Y4GaSbS9 (Aea2): theory against experiment

Volume: calculated: r²SCAN 22.1 Å³/atom | expt.: 21.67 Å³/atom (293 K, diffraction)